Formula; Space group; Case; Theory; Remark; Result; measured
Br2CaIRb; Pmma; uniaxial [001] strain of +2.4%, laterally clamped; PBE; -; calculated smallest direct gap 3.426 eV; -
CoCr2Ga; Fm-3m; -; optB86b-vdW; -; volume 12.4 Å³ per atom; -
BGa7N8; Pm; -; PET-OMAD-S (machine-learned potential); without LO-TO splitting; top optical phonon 774 cm⁻¹; -
FeNiB2; Amm2; -0.75% uniaxial strain along [100]; PBE; -; "density of states within about 0.2 eV of the Fermi level 0.383 states/eV per atom; mean Fermi velocity 3.492 10⁵ m/s; spin polarisation near the Fermi level 8.53 %; largest spin moment on one atom 1.205 μB; energy relative to the unstrained cell 0.406 meV/atom; uniaxial stress, positive in tension -2.261 GPa"; -
Cr3MoO8; Cmmm; -; SevenNet-0 (machine-learned potential); -; volume 10.7 Å³ per atom; -
Mn6Si2Sr3; I-42m; -; PBE; -; "lattice constant a 9.445 Å; lattice constant c 9.615 Å"; -
BaSrZr2O6; Amm2; +0.8% biaxial strain in the (100) plane; rigid-ion Morse (force field); doubtful; "energy relative to the unstrained cell 2.480 meV/atom; mean in-plane stress, positive in tension 3.301 GPa"; -
NbO4Ru; I-4m2; -; MACE-MPA-0 (machine-learned potential); -; lowest optical phonon at the zone centre (negative if imaginary) -66.68 cm⁻¹; -
NaLi3H4; Pmmm; -; mBJ; -; calculated smallest direct gap 5.777 eV; -
In2Mg2O5; P6_3/mmc; (11-20) in-plane biaxial strain of +1%; PBE; -; "energy relative to the unstrained cell 1.250 meV/atom; mean in-plane stress, positive in tension 1.659 GPa"; -
NaCl-type ITl; -; -; PET-OMat-S (machine-learned potential); -; volume 45.1 Å³ per atom; ITl (Pm-3m): volume 36.99 Å³/atom (diffraction)
C3Si2Sn; Cm; same cell size and shape as GeSi2C3; rSCAN; -; density of states within about 0.4 eV of the Fermi level 0.291 states/eV per atom; -
ordered Ge0.75Si1.25C; Pm; -; PBE; -; "lattice constant a 4.915 Å; lattice constant b 2.982 Å; lattice constant c 11.30 Å; density 4.079 g/cm³; mean distance to the nearest neighbour 1.939 Å; β of the conventional cell 92.77 °"; -
Ba2HfO6Ta; P4/mmm; -; PBE; -; "lattice constant a 4.169 Å; lattice constant c 8.346 Å; density 8.358 g/cm³; mean distance to the nearest neighbour 2.243 Å; shortest distance from Ta to its first shell of neighbours 2.043 Å; longest distance from Ta to its first shell of neighbours 2.084 Å"; -
HfNbO6Sn2; P4/mmm; -; PBEsol; -; calculated band gap 0.00 eV; -
rock-salt HfC; Fm-3m; -; PBEsol; without LO-TO splitting; top optical phonon 452 cm⁻¹; -
NbO8Ta2V; Pmmm; -; PBEsol; -; volume 11.4 Å³ per atom; -
Co2NiSi6; I4/mmm; -; revPBE; -; density of states within about 0.2 eV of the Fermi level 0.263 states/eV per atom; -
CuMgO2; Cm; -; PBE; -; net moment 0.24 μB per atom; -
AuO2Sb; P4mm; -; HSE06+SOC; doubtful: the step to a band edge, which was taken from another method's bands, may not hold here; calculated band gap 0.92 eV; -
As2NaSn2; R-3m; -; LDA; -; volume 24.9 Å³ per atom; volume 25.55 Å³/atom (diffraction)
CCrNTi; Cm; (001) in-plane biaxial strain of +3.6%; PBEsol; doubtful; energy relative to the unstrained cell 40.69 meV/atom; -
GeSi3C3Sn; Cm; +1% biaxial strain in the (100) plane, other dimensions held; PBE+D3(BJ); -; density of states within about 0.2 eV of the Fermi level 0.097 states/eV per atom; -
Se5TaV; I4mm; at 6 GPa; PBEsol; -; density of states within about 0.2 eV of the Fermi level 0.572 states/eV per atom; -